Q: What does PBEsol give for CaINSr (P3̄m1, #164)?
A: The atomic volume is 24.0 Å3/atom.

Task: estimate the LDA result for AsLuO₄ (I4₁/amd, #141).
Answer: heat of formation -2.63 eV/atom

Task: estimate the PBEsol result for Al₂In₂PSb₃ (R3m, #160).
Answer: atomic volume 29.4 Å3/atom

Task: estimate the PBEsol result for Li₇Ni (Fm3̄m, #225).
Answer: bulk modulus K 22 GPa

Task: estimate the PBEsol result for CsInO₄RbSc (P2/m, #10) (remark: without LO-TO splitting).
Answer: highest Γ-point phonon frequency 486 cm-1

Task: estimate the AM05+SOC result for Nb₃Rh (Fm3̄m, #225).
Answer: average DOS within approximately ±0.2 eV of the Fermi level 0.674 states/eV per atom

Q: What does PET-OMat-S (machine-learned potential) give for Mg₂N₂Zn (C2/m, #12)?
A: The min. optical phonon freq. at Γ (imag. as negative) is 106.8 cm-1, the κl,avg (300 K) is 6.291 W/m·K and the direction-averaged lattice contribution to the thermal conductivity at 300 K with every element isotopically pure is 6.455 W/m·K.

Task: estimate the PBEsol result for TaSi (I41md).
Answer: min. optical phonon freq. at Γ (imag. as negative) 104.7 cm-1

Task: estimate the PBEsol result for Ti3O (Cmcm).
Answer: atomic volume 14.0 Å3/atom
Experiment gives Ti3O (P-31c) a volume of 13.72 Å³/atom (diffraction).

Task: estimate the SevenNet-0 (machine-learned potential) result for Nb2Mo2V3CrC4 (I4mm).
Answer: heat of formation -0.24 eV/atom

Q: What does HISS give for BiFeB2O6 (R-3) (remark: not the ground state)?
A: The atomic volume is 10.7 Å3/atom.

Task: estimate the r²SCAN result for PdRhSc₂ (Fm3̄m, #225) (remark: without LO-TO splitting).
Answer: highest Γ-point phonon frequency 258 cm-1

Task: estimate the PBEsol result for CaF2-type NiSi₂ (-1% biaxial strain in the (001) plane) (remark: without LO-TO splitting).
Answer: highest Γ-point phonon frequency 343 cm-1

Task: estimate the HSE06 result for Zr2Pt2GaSb (I-42d) (at 4 GPa).
Answer: calculated direct gap Eg,dir 1.478 eV

Q: What does r²SCAN give for AlBa₂Ca (P4/mmm, #123) (on the lattice of Sr2CaAl)?
A: The calculated bandgap energy is 0.00 eV.

Q: What does PBEsol give for WV3N4 (Pmm2)?
A: The atomic volume is 8.8 Å3/atom.

Task: estimate the r²SCAN result for BiNbO₄ (P2/c, #13).
Answer: atomic volume 13.2 Å3/atom
As measured, BiNbO4 (P-1) has a volume of 13.55 Å³/atom (diffraction).

Task: estimate the PBEsol result for C₂Ge₃Pb₃ (Cm, #8).
Answer: min. optical phonon freq. at Γ (imag. as negative) 38.68 cm-1

Q: What does LDA give for Ga₂Li₂Se₃Te (C2, #5) (remark: doubtful: it includes the strain energy of another functional's geometry)?
A: The heat of formation is -0.80 eV/atom.

Q: What does evGW0@r²SCAN give for calcite CCaO₃ (+2.25% biaxial strain in the (10-10) plane)?
A: The calculated bandgap energy is 8.25 eV.

Q: What does r²SCAN+D3(BJ)-ATM give for Rb2TlNO4 (Imm2) (remark: without LO-TO splitting)?
A: The highest Γ-point phonon frequency is 902 cm-1.

Task: estimate the r²SCAN+SOC result for Ca4SnTe5 (I4/mmm).
Answer: orientationally averaged effective hole mass (harmonic average) 0.095 m₀

Task: estimate the r²SCAN result for Al₃GaS₄Te₂ (Cm, #8).
Answer: density 3.432 g cm⁻³, a-axis length 12.42 angstrom, cell length b 7.117 angstrom, length of lattice vector c 7.120 angstrom, ∠(a, c) of the conventional cell 124.8 ° and average distance from Ga to its 4 nearest neighbors 2.394 angstrom

Task: estimate the PBEsol result for C₃GeSnZr₃ (Amm2, #38).
Answer: atomic volume 18.5 Å3/atom